compound, space group, system, theory, remark, calculated cell absorber Eg [eV], experiment
Cu2GaInTe4, I-4, -, "HSE06, with r2SCAN's spin-orbit correction", -, 1.03, "Cu2GaInTe4 (alloy, I-42d): band gap = 1.27 eV (film, optical absorption)"
Ag2CdGeTe2Se2, C2, -, "HSE06, with r2SCAN's spin-orbit correction", -, 0.69, -
BaCdFP, P4/nmm, -, "HSE06, with r2SCAN's spin-orbit correction", -, 1.85, -
Li4S4Ti, I-42m, -, "HSE06, without spin-orbit coupling", -, 3.49, -
Cl3LiPb, Cmcm, "light: lamp, lifetime: 1, gap: HSE06, bands: semilocal", "HSE06, with r2SCAN's spin-orbit correction", -, 4.11, -
AsGeMgP, I212121, "light: 520, lifetime: 1, gap: G0W0, bands: semilocal", "G₀W₀@r2SCAN, with r2SCAN's spin-orbit correction", -, 2.13, -
AlCdGaSe4, I-4, -, "HSE06, with r2SCAN's spin-orbit correction", -, 2.54, -
27R-CSi, -, -, "HSE06, without spin-orbit coupling", -, 2.92, "CSi (phase not stated): band gap = 2.86 eV (298 K, one of two polymorphs)"
In2PSb, I-42d, -, "HSE06, with r2SCAN's spin-orbit correction", -, 0.66, -
MgSiAsP, Cc, "light: lamp, lifetime: 1, gap: HSE06, bands: semilocal", "HSE06, with r2SCAN's spin-orbit correction", -, 1.81, -
TeSe2, C2, "light: 520, lifetime: 1, gap: G0W0, bands: semilocal", "G₀W₀@r2SCAN, with r2SCAN's spin-orbit correction", -, 1.09, -
Ge4S6Si, Cc, -, "HSE06, with r2SCAN's spin-orbit correction", -, 2.16, -
chalcopyrite N2NaP, -, -, "HSE06, without spin-orbit coupling", -, 6.17, -
Ag2Ga2S3Se, C2, -, "HSE06, with r2SCAN's spin-orbit correction", -, 2.00, -
BrClTe, P21/c, "light: 520, lifetime: 1, gap: HSE06, bands: semilocal", "HSE06, with r2SCAN's spin-orbit correction", -, 1.64, -
Al4GaSb5, Imm2, -, "HSE06, with r2SCAN's spin-orbit correction", -, 1.39, "Al0.8Ga0.2Sb (alloy, F-43m): band gap = 1.49 eV (300 K, cast ingot, p-type 8.6e17 to 2.8e18 cm-3, optical)"
Ba3In2O6, I4/mmm, "light: lamp, lifetime: 1, gap: HSE06, bands: semilocal, shift: 0.14", "HSE06, with r2SCAN's spin-orbit correction and a shift set by hand", with an input set by hand, 2.24, "band gap = 2.8 eV (tetragonal, powder)"
Cd2CuGaTe4, I-4, "light: lamp, lifetime: 1, gap: HSE06, bands: semilocal", "HSE06, with r2SCAN's spin-orbit correction", -, 1.07, -
Sc2Se2Te, Fddd, "light: lamp, lifetime: 1, gap: HSE06, bands: semilocal", "HSE06, with r2SCAN's spin-orbit correction", -, 0.71, -
MoSeTe, P-3m1, -, "HSE06, with r2SCAN's spin-orbit correction", -, 0.93, -
Sr2CdAs2, Cmc21, -, "HSE06, with r2SCAN's spin-orbit correction", -, 1.35, -
Si2BP, I-42d, -, "HSE06, without spin-orbit coupling", -, 0.94, -
Rb2MoS4, Pnma, -, "HSE06, with r2SCAN's spin-orbit correction", -, 2.29, -
Rb2S3Si, C2/m, -, "HSE06, with r2SCAN's spin-orbit correction", -, 3.91, -
chalcopyrite As2SiZn, I-42d, -, "HSE06, with r2SCAN's spin-orbit correction", -, 1.64, "band gap = 1.7 eV (chalcopyrite, 298 K)"
S3Sr2Zn, Pnma, -, "HSE06, with r2SCAN's spin-orbit correction", -, 3.33, -
AsMg2P3Si2, C2, -, "HSE06, with r2SCAN's spin-orbit correction", -, 1.92, -